DFT results

According to PBE, YSc2In2N5 [Cm] has a volume per atom of 13 Å³/atom.
At the PBEsol level, Ti4In2CO [P-3m1] (-1.5% biaxial (0001) strain at constant perpendicular cell length) shows an electronic density of states near the Fermi level (within about 0.2 eV) of 0.513 states/eV per atom, an E_strain of 7.192 meV atom⁻¹ and a mean in-plane stress σ∥ (positive = tensile) of -5.325 GPa.
At the LAK level, rock-salt scandium(III) nitride shows a volume per atom of 12 Å³/atom. In the lab, ScN (Fm-3m) shows a volume of 11.39 Å³/atom (diffraction).
At the PBE level, WCrAl8 [C2/m] shows a total magnetic moment per atom of 0.1 Bohr magnetons per atom.
At the HSE06@PBE level, ordered LiTa0.5Nb0.5O3 [R3] (R3 ordering, 100% unlike pairs) shows a calculated band gap of 5.4 eV.
According to AM05, ZrTaNb2N4 [P-6m2] (uniaxial [0001] strain of -1.5%) has a calculated band gap of 0.0 eV.
At the PBE level, CdCuGe2O6 [R3] shows a mass density of 6.270 g/cc, a nearest-neighbor distance averaged over all atoms of 1.955 Å, an a of 5.121 Å, a c of 14.60 Å and an average Cu-site bond length (3 nearest neighbors) of 2.062 Å.
According to PBEsol, Bh CoPt [P-6m2] has a volume per atom of 13 Å³/atom. Measurements on CoPt (P4/mmm) find a volume of 13.34 Å³/atom (diffraction).
At the PBE level, RbKPtI6 [F-43m] (uniaxial [111] strain of +1.5%) (remark: doubtful: the gap is so narrow that the bands may be inverted) shows a hole effective mass (harmonic mean over directions) of 0.749 m_e.
At the PBEsol level, PbSnNb2O6 [P4/mmm] ((100) plane strained biaxially by +1.6%) shows an electronic density of states near the Fermi level (within about 0.2 eV) of 0.423 states/eV per atom and a mean in-plane stress σ∥ (positive = tensile) of 5.801 GPa.
At the SevenNet-l3i5 (machine-learned potential) level, Cr2CN [P-6m2] (uniaxial [0001] strain of -1.5%) shows an E_strain of 3.407 meV atom⁻¹ and a stress along the uniaxial loading direction (positive for tension) of -8.262 GPa.
According to PBE+D3, In3GaN2As2 [P-4m2] (-1% biaxial strain in the (100) plane) has an electronic density of states near the Fermi level (within about 0.4 eV) of 0.162 states/eV per atom.
According to PBEsol, CoIr [P-3m1] has a ΔHf of 0.1 eV per atom.
At the MACE-MPA-0 (machine-learned potential) level, epsilon-tantalum(III) nitride [P-62m] (uniaxial [0001] strain of +1.6%) shows a volume per atom of 11 Å³/atom. In the lab, unstrained TaN (P-62m) shows a volume of 11.34 Å³/atom (diffraction).
According to PBE+U, Mn6PtGe2O9 [Fm-3m] has a ΔHf of -1.7 eV per atom.
At the r2SCAN level, PtNiCu [P3m1] (remark: doubtful: it includes the strain energy of another functional's geometry) shows a ΔHf of 0.0 eV per atom.
At the PBEsol level, ordered In0.5Ga0.5Sb [P3m1] (uniaxial [11-20] strain of -3%) shows an E_strain of 5.979 meV atom⁻¹ and a stress along the uniaxial loading direction (positive for tension) of -2.070 GPa.
According to RPBE, a 2D sheet of molybdenum(IV) selenide (remark: without LO-TO splitting) has a maximum zone-center phonon frequency (no LO-TO splitting) of 328 cm^-1.
At the LAK level, ZnO [P63mc] shows a calculated Eg (direct) of 1.420 eV. As measured, ZnO (wurtzite, P63mc) has a band gap of 3.2 eV.
At the r2SCAN level, cristobalite-type BPO4 [I-4] shows a volume per atom of 11 Å³/atom. As measured, it has a volume of 10.38 Å³/atom (diffraction).
According to PBE+D3(BJ), Au4CuIn2Sn [Pmm2] (at 16 GPa) has an electronic density of states near the Fermi level (within about 0.2 eV) of 0.306 states/eV per atom.
According to rSCAN, fluorite calcium difluoride has a volume per atom of 13 Å³/atom. In experiments on it, the volume is 13.58 Å³/atom (diffraction).
At the PBE level, Ag5CuSn2 [Pmm2] shows an a of 4.814 Å, a b of 5.947 Å, a c of 5.209 Å, a mass density of 9.357 g/cc, a nearest-neighbor distance averaged over all atoms of 2.925 Å and a shortest Ag–neighbor distance in the first coordination shell of 2.893 Å.
At the SCAN level, PbFBr [P4/nmm] shows a calculated band gap of 2.9 eV.